Computed values

* Pt<sub>2</sub>B (#194): r²SCAN0 V/N 12.6 Å³/atom
* LaNi<sub>12</sub>B<sub>6</sub> (#36): r²SCAN+D4 V/N 10.1 Å³/atom [measured: volume = 10.37 Å³/atom (diffraction)]
* Mn<sub>2</sub>ZnAs<sub>2</sub> (#164): r²SCAN+rVV10 V/N 19.2 Å³/atom [measured: volume = 19.13 Å³/atom (diffraction)]
* C-type dysprosium oxide: r²SCANh V/N 14.8 Å³/atom [measured: volume = 15.01 Å³/atom (diffraction)]
* europium titanate (#221): r2SCAN meta-GGA V/N 11.8 Å³/atom [measured: volume = 11.91 Å³/atom (diffraction)]
* TmAu<sub>3</sub> (#59): revPBE V/N 20.1 Å³/atom [measured: volume = 18.83 Å³/atom (diffraction)]
* antifluorite rubidium oxide: r²SCAN+rVV10 V/N 25.0 Å³/atom [measured: volume = 25.52 Å³/atom (diffraction)]
* SnNb2O6 (C2/c): optB86b-vdW V/N 13.0 Å³/atom [measured: volume = 12.87 Å³/atom (diffraction)]
* calomel (mercurous chloride): rVV10 V/N 27.8 Å³/atom [measured: volume = 27.35 Å³/atom (diffraction)]
* η-AuSn4 (Ccce): r²SCAN+rVV10 V/N 25.0 Å³/atom [measured: AuSn4 (Aea2): volume = 24.84 Å³/atom (diffraction)]
* CeCo3B2 (P6/mmm): HSE06 hybrid DFT V/N 11.7 Å³/atom [measured: volume = 11.23 Å³/atom (diffraction)]
* Cr<sub>5</sub>Ge<sub>3</sub> (#140): r²SCAN+D3 V/N 14.3 Å³/atom
* hauerite (manganese disulfide) (#205): r²SCAN+D3 (remark: D3 may have made this false) V/N 18.1 Å³/atom [measured: volume = 18.76 Å³/atom (diffraction)]
* alpha-niobium dioxide (#88): BLYP V/N 12.3 Å³/atom [measured: volume = 11.72 Å³/atom (diffraction)]
* nickel oxide (#225): revPBE V/N 9.4 Å³/atom [measured: volume = 9.11 Å³/atom (diffraction)]
* B20 chromium monosilicide: DFT (PBE) V/N 12.1 Å³/atom [measured: volume = 12.33 Å³/atom (diffraction)]
* Rh<sub>2</sub>VSn (#139): B3LYP V/N 15.9 Å³/atom [measured: volume = 15.04 Å³/atom (diffraction)]
* CeSn<sub>3</sub> (#221): HSE06+D3 V/N 25.1 Å³/atom [measured: volume = 26.14 Å³/atom (diffraction)]
* Sr<sub>2</sub>Si<sub>5</sub>N<sub>8</sub> (#31): r2SCAN meta-GGA V/N 12.1 Å³/atom
* orthorhombic palladium diselenide (#61): optB88-vdW V/N 22.2 Å³/atom [measured: volume = 21.20 Å³/atom (diffraction)]
* lanthanum oxysulfate (#15): DFT (PBE) V/N 14.1 Å³/atom
* tetragonal sodium thioantimonate: r²SCAN-L V/N 22.9 Å³/atom [measured: volume = 23.39 Å³/atom (diffraction)]
* PrPt2 (Fd-3m): OFR2 V/N 19.3 Å³/atom [measured: volume = 19.09 Å³/atom (diffraction)]
* potassium hydroxide (#14): HSE06 hybrid DFT V/N 14.1 Å³/atom [measured: volume = 14.04 Å³/atom (diffraction)]
* α-Li2IrO3 (C2/m): AM05 V/N 9.0 Å³/atom
* YAl2 (Fd-3m): MACE-MPA-0 (a learned potential that was trained on PBE), at its own relaxed structure and not DFT's V/N 20.4 Å³/atom
* pyrite-type rhodium diselenide (#205): r2SCAN meta-GGA V/N 18.4 Å³/atom [measured: volume = 17.84 Å³/atom (diffraction)]
* pyrite cobalt disulfide: r²SCAN-L V/N 14.2 Å³/atom [measured: volume = 14.16 Å³/atom (295 K, diffraction)]
* silver antimonate (#227): r²SCAN+D3 V/N 13.5 Å³/atom [measured: volume = 13.44 Å³/atom (298 K, diffraction)]
* half-Heusler HoNiSb: BLYP V/N 22.3 Å³/atom [measured: volume = 20.46 Å³/atom (diffraction)]
* pyrite-type silicon diarsenide (#205): OFR2 V/N 18.3 Å³/atom [measured: volume = 18.21 Å³/atom (diffraction)]
* BaPd(IO<sub>3</sub>)<sub>4</sub> (#1): revTPSS V/N 16.9 Å³/atom [measured: volume = 16.60 Å³/atom (293 K, diffraction)]